Calculated properties

We ran HSE06 on Bi2SbS4 [Imma] and found that its formation energy is -0.16 eV/atom. We ran HSE06 on CsCl-type NiMn (biaxially strained by +1% in the (001) plane, cell otherwise fixed) and found that its density of states within about 0.2 eV of the Fermi level is 0.126 states/eV per atom, its spin polarisation near the Fermi level is 100 % and its largest spin moment on one atom is 4.008 μB. We ran HSE06 on Ti6In2O [Fm-3m] and found that its theoretical smallest direct gap is 0.550 eV. When ordered TaSnS3.5Se0.5 [P3m1] is calculated with LDA, the volume is 20.3 Å³/atom. When AcInOTe2 [P4/nmm] is calculated with PBEsol, the formation energy is -1.59 eV/atom. We ran r²SCAN on Cd3Zn3Se5Te [P3m1] and found that its lattice constant a is 4.214 Å, its lattice constant c is 20.87 Å, its density is 5.461 g/cm³ and its mean distance to the nearest neighbour is 2.533 Å. When Cu2BiSbS2F4 [Amm2] is calculated with r²SCAN, the hole mass (harmonic mean over directions) is 2.621 m_e and the median energy of the optical transitions is 5.567 eV. We ran r²SCAN on Ti2Pt3Ni3 [Pmmm] (-1% strain applied along the [010] axis) and found that its volume is 13.3 Å³/atom. We ran PBEsol on MoCo3 [R-3m] and found that its net magnetic moment is 0.15 μB/atom. We ran PET-OMat-S (machine-learned potential) on CrMoP8 [C2] and found that its formation energy is -0.31 eV/atom. We ran PBEsol on KLiCrO4 [I-4] (+1% biaxial strain in the (001) plane) (remark: doubtful) and found that its mean electron effective mass is 4.47 m_e. We ran r²SCAN on CaMgPb2P4 [Aem2] and found that its density is 4.347 g/cm³, its mean distance to the nearest neighbour is 2.584 Å, its lattice constant a is 8.776 Å, its lattice constant b is 8.581 Å and its lattice constant c is 12.23 Å. We ran LDA on TiPtPb [F-43m] and found that its bulk modulus is 147 GPa. When Zr2VAg [P4/mmm] is calculated with PBEsol, the volume is 18.5 Å³/atom. When ordered ZnTe0.75S0.25 [Amm2] is calculated with r²SCAN, the volume is 27.5 Å³/atom. When FeIr2Co [Pmmn] is calculated with MS-PBEl, the theoretical band gap is 0.00 eV. When Cu2Bi2ZrO4Se2 [I4/mmm] is calculated with rev-vdW-DF2, the volume is 15.5 Å³/atom. We ran PBEsol on GeTe2 [I4/mcm] and found that its volume is 26.7 Å³/atom. When NaCl-type GaTe is calculated with LDA, the volume is 23.7 Å³/atom. When GaTe (C2/m) is measured, the volume is 29.94 Å³/atom (diffraction). We ran r²SCAN on ordered SrSe0.4S0.4Te0.2 [Immm] and found that its theoretical smallest direct gap is 2.601 eV. We ran HSE06 on ScSi [Pnma] and found that its elastic Debye temperature is 627.3 K. When FeCo9Zn2 [P4/mmm] is calculated with PBEsol, the net magnetic moment is 1.32 μB/atom. We ran HSE06 on Nb4Cu3 [P6/mmm] and found that its density of states within about 0.2 eV of the Fermi level is 0.667 states/eV per atom, its shear modulus (Hill average) is 61.79 GPa, its Young's modulus (Hill average) is 165.8 GPa, its elastic constant C11 is 252.1 GPa, its elastic constant C12 is 172.8 GPa and its elastic constant C13 is 93.42 GPa. We ran r²SCAN on NaVO2 [P2/c] and found that its density of states within about 0.4 eV of the Fermi level is 0.482 states/eV per atom and its largest spin moment on one atom is 1.655 μB. In the lab, NaVO2 (C2/m) shows an ordered moment of 0.98 μB (powder, for V). When CoFe6 [R-3m] is calculated with PET-OMat-S (machine-learned potential), the formation energy is 0.09 eV/atom. When VCo [Pm-3m] (+1.5% uniaxial strain along [111]) is calculated with HSE03, the density of states within about 0.2 eV of the Fermi level is 0.296 states/eV per atom, the spin polarisation near the Fermi level is 56.37 % and the largest spin moment on one atom is 1.801 μB. We ran r²SCAN on Ti2CrCN2 [Fmm2] (at 8 GPa) and found that its volume is 9.2 Å³/atom. We ran LDA on ScGe3BiTe6 [R3m] (remark: doubtful: the average over energy may be far from the value at the Fermi level itself, and can even change the other way) and found that its density of states within about 0.4 eV of the Fermi level is 0.335 states/eV per atom. When Co6NiTa2V2 [P3m1] (-1.5% biaxial strain parallel to (0001)) is calculated with HSEsol, the density of states within about 0.4 eV of the Fermi level is 0.396 states/eV per atom. When ordered Mg0.25Cd0.75O [Cmmm] (P2/m-ordered) is calculated with PBEsol, the energy relative to the Cmmm order is 0.000 meV/atom. We ran MEAM (force field) on Mn5Fe [Cmmm] and found that its lowest optical phonon at the zone centre (negative if imaginary) is 101.9 cm⁻¹. When Li3GaN2 [Ia-3] is calculated with SG4, the theoretical smallest direct gap is 2.452 eV. When it is measured, the optical gap is 4.15 eV (Li3AlN2 type, 298 K, optical absorbance and photoacoustic).